| Compound | Space group | System | Theory | Remark | Result | lab value |
|---|---|---|---|---|---|---|
| NiSb2O4 | P42/mbc | (110) surface | r²SCAN+U+rVV10 | - | ionization potential 6.2 eV | - |
| orthorhombic MgSn2O5 | #63 | - | DD-RSH-CAM with spin-orbit coupling | - | calculated band gap 5.3 eV | - |
| monoclinic Mn2V3O8 | #12 | - | r²SCAN+U | - | net moment 0.0 μB per atom | - |
| cubic La3SbO | #221 | - | r²SCAN+rVV10 | - | shear modulus 31 GPa; Young's modulus 83 GPa | - |
| orthorhombic Lu2TeS2 | #71 | - | derived from AMSET without the carriers' screening of phonons (r²SCAN's bands fitted to HSE06's, with spin-orbit coupling), and from the phonons' Boltzmann equation (r²SCAN+rVV10) | - | peak figure of merit with holes at 600 K for the lattice scaled from 300 K 0.137 | - |
| orthorhombic SrCa2UN4 | #42 | - | DFT (r2SCAN) | - | density 6.10 g/cm³; energy above competing phases 35 meV/atom; cohesive energy 5.22 eV/atom | - |
| zinc-blende MnTe | - | (110) surface plane | DFT (r2SCAN) | - | ionization potential 5.8 eV | MnTe (P63mc): ionisation energy = 5 eV (film, UPS work function plus XPS valence-band maximum) |
| tetragonal Fe4Co5 | #139 | - | DFT (r2SCAN) | - | density 8.42 g/cm³; energy above competing phases -2 meV/atom; cohesive energy 4.90 eV/atom; states at Fermi level 0.33 per eV per atom | - |
| cubic Tl3TaSe4 | #217 | - | HSEsol | - | net moment 0.0 μB per atom | - |
| cubic Nb3Mo | #225 | (211) surface plane | DFT (r2SCAN) | - | work function 3.8 eV | - |
| orthorhombic BaCaZnP2 | #36 | - | r²SCAN+rVV10 | - | energy of formation -1.2 eV per atom | - |
| CrB-type ScGa | - | - | DFT (r2SCAN) | the magnetic order is undecided | net moment 0.1 μB per atom | - |